Simulation summary

r2SCAN meta-GGA predicts that orthorhombic CuSr2PAs (space group Cmc2_1, No. 36) has a density of states within about 0.2 eV of the Fermi level of 0.535 states/eV per atom, a shear modulus (Hill average) of 23.76 GPa, a Young's modulus (Hill average) of 61.00 GPa, a Poisson's ratio (Hill average) of 0.284, a longitudinal speed of sound in a polycrystal of 4.265 km/s and a transverse speed of sound in a polycrystal of 2.344 km/s.

r²SCAN+SOC gives Heusler AlCo2Ta a density of states within about 0.2 eV of the Fermi level of 0.204 states/eV per atom, a largest spin moment on one atom of 1.150 μB and a largest orbital moment on one atom, in size of 0.046 μB. Measurements on it find an ordered moment of 0.75 μB (for Co).

r²SCAN+SOC gives monoclinic TaSc2C2 (space group C2/c, No. 15) (-2% (001) biaxial strain) a density of states within about 0.2 eV of the Fermi level of 0.336 states/eV per atom, an energy relative to the unstrained cell of 12.77 meV/atom and a mean in-plane stress, positive in tension of -7.312 GPa.

SCAN predicts that IrBiTe (space group Pmn21) has a density of states within about 0.2 eV of the Fermi level of 0.153 states/eV per atom.

DFT (PBEsol) predicts that tetragonal CoRh2MgC (space group P4/mmm, No. 123) has a density of states within about 0.2 eV of the Fermi level of 0.696 states/eV per atom, a spin polarisation near the Fermi level of -32.52 %, a shear modulus (Hill average) of 111.1 GPa, a Young's modulus (Hill average) of 283.8 GPa, an elastic constant C11 of 434.7 GPa and an elastic constant C12 of 122.6 GPa.

BLYP gives orthorhombic CrV (space group Imma, No. 74) a density of states within about 0.2 eV of the Fermi level of 0.759 states/eV per atom and a mean Fermi velocity of 4.332 10⁵ m/s.

r²SCAN+rVV10 predicts that orthorhombic ordered CdS0.5Te0.5 (space group Amm2, No. 38) has a density of states within about 0.2 eV of the Fermi level of 0.188 states/eV per atom and a mean Fermi velocity of 5.145 10⁵ m/s.

DFT (PBEsol) gives hexagonal Ni3CaSi2 (space group P6/mmm, No. 191) a density of states within about 0.2 eV of the Fermi level of 0.624 states/eV per atom, a shear modulus (Hill average) of 77.70 GPa, a Young's modulus (Hill average) of 197.1 GPa, an elastic constant C11 of 208.1 GPa, an elastic constant C12 of 76.65 GPa and an elastic constant C13 of 108.2 GPa.

r2SCAN meta-GGA predicts that tetragonal Ga2Ir2Ca (space group P4/mbm, No. 127) has a density of states within about 0.2 eV of the Fermi level of 0.265 states/eV per atom.

DFT-LDA gives BaZrAs2 (space group P63/mmc) a density of states within about 0.2 eV of the Fermi level of 0.212 states/eV per atom.

WC predicts that tetragonal AlCo4Ti5 (space group P4/mmm, No. 123) (-1% (110) biaxial strain) (remark: doubtful) has a density of states within about 0.2 eV of the Fermi level of 1.011 states/eV per atom and a spin polarisation near the Fermi level of 10.11 %.

HSE06 hybrid DFT gives trigonal Ti6O (space group P-31m, No. 162) (uniaxial [0001] strain of -1%) a density of states within about 0.2 eV of the Fermi level of 0.453 states/eV per atom.